Within DFT (PBEsol), bridgmanite (MgSiO<sub>3</sub>) is found to have a cell parameter a of 4.944 Å, a unit-cell parameter b of 6.917 Å, a lattice constant c of 4.789 Å, a density of 4.072 g cm⁻³, a mean nearest-neighbour distance of 1.839 Å and a shortest Si nearest-neighbour distance of 1.789 Å. When it is measured, a = 4.778, b = 4.931, c = 6.901 Å (orthorhombic perovskite (Pbnm), single crystal, 300 K, (Pbnm setting, single-crystal x-ray diffraction, on the paper's own axes) and the density is 4.108 g/cm³ (orthorhombic perovskite). GeSb<sub>2</sub>S<sub>4</sub> in R3m, rhombohedral (+0.5% uniaxial deformation along [0001]) was studied in rVV10 (remark: doubtful: the gap is so narrow that the bands may be inverted), where its effective mass of electrons equals 1.55 m0. Within DFT (PBE), ordered Ta<sub>1.5</sub>Nb<sub>1.5</sub>Pb in R32, rhombohedral ((0001) in-plane biaxial strain of +2.4%) is found to have a cell parameter a of 7.873 Å, a lattice constant c of 8.821 Å, a density of 13.00 g cm⁻³, a mean nearest-neighbour distance of 2.789 Å, a shortest Pb nearest-neighbour distance of 3.015 Å and a maximum first-shell Pb–neighbour separation r<sub>max</sub> of 3.034 Å. Within PET-OMAD-S (machine-learned potential), Li<sub>6</sub>ZnS<sub>4</sub> in P6<sub>3</sub>mc, hexagonal is found to have a bulk modulus B of 40 GPa. Na2CrGeO5 in P21212 was studied in PBE+U, where its heat of formation equals -2.1 eV/atom. Within HSE06@PBE, CdMg2ZnO4 in Pm (+1.12% shear strain between [010] and [001]) is found to have a theoretical lowest direct bandgap of 2.964 eV. In2BSb3 in P-3m1 (+1% biaxial strain in the (11-20) plane) was studied in DFT (r2SCAN), where its cell parameter a equals 3.485 Å, its lattice constant c equals 14.14 Å, its density equals 6.817 g cm⁻³, its mean nearest-neighbour distance equals 2.896 Å, its shortest In nearest-neighbour distance equals 3.354 Å and its maximum first-shell In–neighbour separation r<sub>max</sub> equals 3.583 Å. Within DFT (PBEsol), ordered SnS<sub>0.5</sub>Se<sub>0.5</sub>Te in C2/m, monoclinic is found to have a density of states within about 0.4 eV of the Fermi energy of 0.325 states/eV per atom. Within DFT (PBEsol), GaAl<sub>2</sub>As<sub>3</sub> in I-4m2, tetragonal (+2% [001] uniaxial strain, lateral dimensions fixed) is found to have an effective mass of electrons of 0.08 m0. Within DFT (PBE), MgSiN<sub>2</sub> in P3m1, trigonal ((0001) in-plane biaxial strain of +1%) is found to have a cell parameter a of 3.140 Å, a lattice constant c of 5.283 Å, a density of 2.961 g cm⁻³, a mean nearest-neighbour distance of 1.801 Å, a shortest Si nearest-neighbour distance of 1.649 Å and a maximum first-shell Si–neighbour separation r<sub>max</sub> of 1.649 Å. In experiments on unstrained MgSiN2 (Pna21), the density is 3.12 g/cm³ (X-ray density, X-ray powder diffraction). Within CHGNet 0.3.0 (machine-learned potential), Pb2HfTiS6 in Pmm2 (at 6 GPa) is found to have an average volume per atom of 22 Å³ per atom. K2HF in P4/mmm (+3% biaxial strain in the (110) plane) was studied in DFT (PBEsol) (remark: without LO-TO splitting), where its ω<sub>max</sub>(Γ) equals 636 1/cm. Within PBE+D3(BJ), W3MoS8 in P-6m2 (-2.25% biaxial strain in the (0001) plane, other dimensions held) is found to have an energy relative to the unstrained structure of 17.33 meV atom⁻¹ and an average in-plane normal stress (+ tensile, − compressive) of -7.431 GPa. GaAlBP<sub>3</sub> in C222<sub>1</sub>, orthorhombic (+3% shear, axes [010] and [001]) was studied in DFT (PBE), where its effective mass of electrons equals 0.35 m0. SrTiO3 in P63/mmc (+2.4% biaxial strain in the (0001) plane) was studied in CHGNet 0.3.0 (machine-learned potential), where its energy relative to the unstrained structure equals 10.90 meV atom⁻¹ and its average in-plane normal stress (+ tensile, − compressive) equals 5.650 GPa. Within PBE+D3(BJ), In<sub>3</sub>NSb<sub>2</sub> in Immm, orthorhombic (at a pressure of 4.5 GPa) is found to have a cell parameter a of 3.232 Å, a unit-cell parameter b of 5.336 Å, a lattice constant c of 14.60 Å, a density of 7.941 g cm⁻³, a mean nearest-neighbour distance of 2.544 Å and a shortest In nearest-neighbour distance of 2.270 Å.